DFT results

Compound, Symmetry, Case, Functional, Remark, Result, experiment
Mn2PtGe, "P4/mmm, tetragonal", -3.6% [100] uniaxial strain, HSE12, -, density of states within about 0.2 eV of the Fermi energy 0.282 states/eV per atom; spin polarisation in the vicinity of the Fermi level -4.80 %; maximum local spin moment 4.406 Bohr magnetons; strain-induced change in total energy 6.623 meV/atom; uniaxial stress σ (positive in tension) -3.693 GPa, -
Mg2GaSi, "Amm2, orthorhombic", -, LDA, -, density of states within about 0.2 eV of the Fermi energy 0.221 states/eV per atom; mean Fermi speed 8.329 10⁵ m/s, -
LaTiPt2Ga, I-4m2, -, optB86b-vdW, -, computed band gap Eg 0.00 eV, -
TiMoN2, "P-6, hexagonal", with the lattice vectors of ZrMoN2, r²SCAN, doubtful, ρ(300 K) 52.3 μΩ-cm, -
cubic germanium telluride, -, -, LDA, -, highest Γ-point phonon frequency of the simulation cell 95.67 cm⁻¹, -
In4PbS3, "I4/mmm, tetragonal", -, HSE, -, density of states within about 0.2 eV of the Fermi energy 0.235 states/eV per atom, -
K2TeBr4I2, "I4/m, tetragonal", -, HSE, -, computed minimum direct band gap 2.736 eV, -
VPbO2, "R-3m, rhombohedral", +3% [1-100] uniaxial strain, r²SCAN, without LO-TO splitting, maximum zone-center phonon frequency (no LO-TO splitting) 519 cm⁻¹, -
BaTiO3 (barium titanate), "R-3, rhombohedral", with the lattice vectors of BaZrO3, HSE, -, computed band gap Eg 5.02 eV, BaTiO3 (P4mm): band gap 3.3 eV (n-type)
Ir2PdSi2, P4/mbm, on the lattice of Co2PdSi2, r2SCAN+rVV10, -, density of states within about 0.2 eV of the Fermi energy 0.260 states/eV per atom, -
MnZn3Te4, "P-42m, tetragonal", "biaxial ε∥ = +0.8%, (110) plane", r²SCAN, -, highest Γ-point phonon frequency of the simulation cell 207.7 cm⁻¹; maximum local spin moment 4.488 Bohr magnetons; strain-induced change in total energy 1.001 meV/atom; average in-plane stress (tensile positive) 0.683 GPa, -
B6N5P, Pmm2, -, SevenNet-0 (machine-learned potential), -, formation enthalpy -0.81 eV atom⁻¹, -
MoFe2Rh, "I4/mmm, tetragonal", -, LDA, -, computed band gap Eg 0.00 eV, -
Mg3Hf2TiIr3Ga3, "Imm2, orthorhombic", "biaxial ε∥ = +1.2%, (001) plane", GGA-PBEsol, -, mean atomic volume 15.7 Å³/atom, -
NiAs-type PtSn, P63/mmc, -0.8% biaxial strain in the (11-20) plane, GGA-PBEsol, -, mean atomic volume 19.9 Å³/atom, unstrained PtSn (P63/mmc): volume 19.91 Å³/atom (diffraction)
K2CsOBr, "P4/mmm, tetragonal", -, MACE-MPA-0 (machine-learned potential), -, mean atomic volume 33.1 Å³/atom, -